D03 LaMg3: calculated and measured properties

Formation energy. Calculations give -0.135 eV/atom with DFT (PBE), -0.157 eV/atom with DFT (LDA), -0.153 eV/atom with DFT (r2SCAN), -0.129 eV/atom with DFT (PBEsol), -0.127 eV/atom with vdW-DF, -0.125 eV/atom with PET-OMat-S (machine-learned potential), -0.147 eV/atom with r2SCAN+rVV10, -0.13 eV/atom with optB88-vdW, -0.126 eV/atom with MACE-MPA-0 (machine-learned potential), -0.076 eV/atom with PET-OMAD-S (machine-learned potential), -0.116 eV/atom with vdW-DF-cx, -0.127 eV/atom with WC, -0.144 eV/atom with SCAN and -0.151 eV/atom with rSCAN. Measurements give -51.7 kJ/mol, or -0.134 eV/atom (formation enthalpy, DO3) and -53.6 kJ/mol, or -0.139 eV/atom (formation enthalpy).

Volume. Calculations give 26.37 Å³/atom with DFT (r2SCAN), 25.74 Å³/atom with r2SCAN-L, 26.71 Å³/atom with MS-B86bl, 26.4 Å³/atom with rSCAN, 26.06 Å³/atom with optB88-vdW, 24.66 Å³/atom with DFT (LDA), 25.96 Å³/atom with MACE-MPA-0 (machine-learned potential), 25.59 Å³/atom with DFT (PBEsol), 26.43 Å³/atom with DFT (PBE), 27.08 Å³/atom with vdW-DF, 25.69 Å³/atom with WC, 26.08 Å³/atom with PET-MAD-S 1.6 (machine-learned potential), 26.27 Å³/atom with hybrid DFT (HSE06) and 25.65 Å³/atom with PBE+D3. Measurements give 26.29 Å³/atom (diffraction).

Band gap. Calculations give 0.00 eV with SCAN, 0.00 eV with PBEsol+SOC, 0.00 eV with hybrid DFT (HSE06), 0.00 eV with vdW-DF-cx, 0.00 eV with HISS, 0.00 eV with DFT (PBE), 0.00 eV with vdW-DF, 0.00 eV with DFT (r2SCAN), 0.00 eV with r2SCAN+rVV10, 0.00 eV with r2SCAN-L, 0.00 eV with DFT (PBEsol), 0.00 eV with DFT (LDA), 0.00 eV with HSEsol and 0.00 eV with rSCAN. Measurements give 0 eV (a metal, no gap).

Lattice constant a. Calculations give 7.502 Å with DFT (PBE), 7.426 Å with DFT (PBEsol) and 7.488 Å with DFT (r2SCAN). Experiment gives 7.494 Å (BiF3 type), 7.509 Å (BiF3 type), 7.478 Å (D0_3) and 7.49 Å (DO3).